Computed values

Experiment gives NaSbS2 (P-1) a volume of 23.95 Å³/atom (diffraction). When monoclinic NaSbS2 [C2/c] is calculated with r2SCAN+rVV10, the volume is 23.6 Å3/atom.
When B<sub>4</sub>COCl<sub>6</sub> [Pnma] is calculated with rev-vdW-DF2, the enthalpy of formation is -0.76 eV per atom.
When RbZnCl<sub>3</sub> [Cmc2<sub>1</sub>] is calculated with r2SCAN+rVV10, the volume is 27.4 Å3/atom.
We ran r2SCAN+rVV10 on AuInI<sub>4</sub>(101) [P2<sub>1</sub>/m] and found that its γ<sub>surf</sub> is 0.16 J/m^2.
When Cr6Ni16Si7 [Fm-3m] is calculated with r2SCAN, the net magnetic moment μ is 0.28 Bohr magnetons per atom.
We ran G0W0 with spin-orbit coupling on La<sub>2</sub>MgO<sub>4</sub> [Cmce] and found that its calculated E<sub>g</sub> is 5.66 eV.
When murdochite-type Mg<sub>6</sub>MnO<sub>8</sub> is calculated with r2SCAN+U, the calculated E<sub>g</sub> is 3.28 eV.
When ThPtP [P-6m2] is calculated with r2SCAN, the density ρ is 12.40 g/cm3, the energy above the convex hull of competing phases is -33 meV/atom, the energy of cohesion is 6.50 eV per atom and the DOS(E<sub>F</sub>) is 0.68 per eV per atom.
We ran r2SCAN on the (100) surface of MnGaSi [P4/nmm] and found that its γ<sub>surf</sub> is 1.35 J/m^2.
We ran r2SCAN on LiUO<sub>3</sub> [R3c] and found that its density ρ is 7.62 g/cm3, its energy above the convex hull of competing phases is -33 meV/atom and its energy of cohesion is 6.30 eV per atom.
We ran r2SCAN+rVV10 on SrCaCl<sub>2</sub>F<sub>2</sub> [P4/nmm] and found that its enthalpy of formation is -3.63 eV per atom.
We ran r2SCAN+rVV10 on the (100) face of ZrCl<sub>4</sub> (zirconium tetrachloride) [P2/c] and found that its VBM depth below vacuum is 8.29 eV.
When SiSe [Pnma] is calculated with r2SCAN+rVV10, the bulk modulus B<sub>0</sub> is 22 GPa.
When Ruddlesden–Popper Ba<sub>3</sub>Sn<sub>2</sub>O<sub>7</sub>(001) is calculated with r2SCAN, the VBM depth below vacuum is 3.89 eV.
We ran HSE06 on wurtzite-derived Zn<sub>2</sub>PN<sub>3</sub> and found that its calculated minimum direct energy gap is 4.97 eV.
We ran r2SCAN on UNi<sub>2</sub>Ge<sub>2</sub> [I4/mmm] and found that its density ρ is 10.30 g/cm3, its energy above the convex hull of competing phases is 13 meV/atom, its energy of cohesion is 5.03 eV per atom and its DOS(E<sub>F</sub>) is 0.54 per eV per atom.